Li10Sc3TeI17 in I-4c2; DFT (r2SCAN); cell volume per atom: 32 Å³/atom
Hg2WO4 in P2/c; r²SCAN+rVV10; cell volume per atom: 19 Å³/atom
SrIn7 in P4/mmm; DFT (r2SCAN); cell volume per atom: 27 Å³/atom
CuS in F-43m; DFT (r2SCAN); cell volume per atom: 17 Å³/atom; vs expt.: CuS (P63/mmc): volume 17.04 Å³/atom (diffraction)
Cs2Te in Pnma; r²SCAN+rVV10; cell volume per atom: 49 Å³/atom
AgHg2PBr2 in I-42d; r²SCAN+D4; cell volume per atom: 28 Å³/atom
In2TeSe2 in Cc; r²SCAN+rVV10; cell volume per atom: 31 Å³/atom
YAgSe2 in P-421m; r²SCAN+rVV10; cell volume per atom: 24 Å³/atom
Cs2HgS in R3m; r²SCAN+rVV10; cell volume per atom: 47 Å³/atom
AlOCl in Pmmn; vdW-DF3-opt2; cell volume per atom: 15 Å³/atom; vs expt.: volume 16.71 Å³/atom (diffraction)
LuPt2Al2 in I4/mmm; DFT (r2SCAN); cell volume per atom: 18 Å³/atom
NaLi2Pd3 in R3m; DFT (r2SCAN); cell volume per atom: 17 Å³/atom